First-principles data

According to BEEF-vdW, the (001) monoclinic Ni-Au-Zn compound Ni₆AuZn₅ surface in P2/m (slab thickness = 18.7 Å) has a D(E) averaged from about 0.2 eV below to about 0.2 eV above EF of 0.410 states/eV per atom.
At the r2SCAN+D3(BJ)-ATM level, monoclinic La-Rh compound LaRh₃ in C2/m shows a D(E) averaged from about 0.4 eV below to about 0.4 eV above EF of 0.917 states/eV per atom.
According to HSEsol, the (11-20) surface of TaAlN2 in P3m1 (9.3 Å film) (remark: doubtful) has a conduction band minimum below the vacuum level of 2.98 eV.
At the DFT-PBEsol level, orthorhombic lanthanum manganese rhodium boride La₂Mn₂Rh₃B₄ in Fmmm shows a net magnetic moment μ of 0.27 Bohr magnetons per atom.
According to DFT (LDA), monoclinic titanium gallium carbide Ti₃GaC in C2/m (remark: doubtful: it includes the strain energy of another functional's geometry) has an E_form of -0.67 eV per atom.
At the optB86b-vdW level, the (110) orthorhombic Cu₂SnS₂Se surface in Cmc2₁ (slab thickness = 11.6 Å) shows a conduction band minimum below the vacuum level of 4.95 eV.
According to WC, Cs3AgF4 in Immm has a CBM effective mass of 0.63 m_0.
At the DFT (LDA) level, a V_{Fe}[0] center in tetragonal Fe-Al compound Fe₂Al₃ in I4/mmm (supercell size: 25 atoms, chemical potential limit: Fe-rich) (remark: doubtful: it includes the strain energy of another functional's geometry) shows a defect formation energy of 1.41 eV.
According to r2SCAN+D3(BJ)-ATM, a Mo_{Ti}[0] center in tetragonal Ti-Mo compound TiMo₇ in P4/mmm (periodic cell with 32 atoms) has a D(E) averaged from about 0.4 eV below to about 0.4 eV above EF of 0.496 states/eV per atom.
According to B3PW91, C15 PuAl₂ has a maximum atom-resolved spin moment of 5.350 Bohr magnetons.
According to BLYP, the (10-11) rhombohedral Ni-Sn compound Ni₂Sn₃ surface in R-3c (slab thickness = 10.5 Å) has a D(E) averaged from about 0.2 eV below to about 0.2 eV above EF of 0.529 states/eV per atom.
At the hybrid DFT (HSE06) level, a Si_{Ge} center in tetragonal Sc₄Ge₂O in I4/mmm (site fraction 1/10) (remark: doubtful: the cells may differ in a second way, such as a distortion that only some of them made, so their differences needn't come from the stated change) shows a D(E) averaged from about 0.4 eV below to about 0.4 eV above EF of 0.614 states/eV per atom.
According to DFT (r2SCAN), the (101) tetragonal Zr-Co-Cu compound Zr₂Co₂Cu surface in P4/mbm (slab thickness = 12.2 Å) has a D(E) averaged from about 0.2 eV below to about 0.2 eV above EF of 0.840 states/eV per atom.
At the r2SCAN+rVV10 level, In5GaAs5Sb in Cm shows a calculated E_LUMO − E_HOMO of 0.100 eV.
According to hybrid DFT (HSE06), a (010) slab of monoclinic Sb₂Se₃ (antimony triselenide) in P2₁/m (slab thickness = 4.0 Å) has an ionisation energy of 5.80 eV. In the lab, Sb2Se3 (orthorhombic, Pbnm setting, Pnma) shows an ionisation energy of 5.13 eV ((100) face, XPS valence band edge and secondary electron cut-off).
At the r2SCAN+rVV10 level, the (100) surface of Sc2AlSi2 in P4/mbm (19.6 Å film) (remark: doubtful: it includes the strain energy of another functional's geometry) shows a surface energy σ of 1.72 J m⁻².
At the PET-OMat-S (machine-learned potential) level, a neutral Ga vacancy (site 2 of 2) in Ag2Ga3Al6 in R-3m (44-atom cell, from the pure elements) shows a defect formation energy of 0.36 eV.
According to DFT (r2SCAN), tetragonal Ru-Al-Ga compound Ru₁₂Al₂Ga in I4/m has a D(E) averaged from about 0.4 eV below to about 0.4 eV above EF of 1.132 states/eV per atom and a ΔE_mix vs. I4/m Ru₄Ga and I4/m Ru₄Al of -1.299 meV/atom.
At the TASK level, orthorhombic chromium gallium antimonide CrGa₂Sb₂ in Ibam shows a net magnetic moment μ of 0.59 Bohr magnetons per atom.
At the AM05 level, a Pb_{As} center in trigonal yttrium arsenide Y₅As₃ in P-31m (site fraction 1/18) (remark: doubtful: it includes the strain energy of another functional's geometry) shows a substitution energy of 1.94 eV.
According to DFT (LDA), trigonal V₂W₆CN₇ in P3m1 (remark: doubtful: it includes the strain energy of another functional's geometry) has an E_form of -0.99 eV per atom.
According to hybrid DFT (HSE06), the (101) tetragonal La₂Zr₂O₅Te₂ surface in I4/mmm (slab thickness = 4.1 Å) has a surface energy σ of 0.73 J m⁻².
At the DFT (r2SCAN) level, the (100) tetragonal strontium gallium nitride SrGaN surface in P4/nmm (slab thickness = 5.7 Å) shows a conduction band minimum below the vacuum level of 3.26 eV.
According to DFT (r2SCAN), a Pb_{Cu} center (site 1 of 2) in enargite Cu₃AsS₄ (site fraction 1/12) has a substitution energy of 0.92 eV.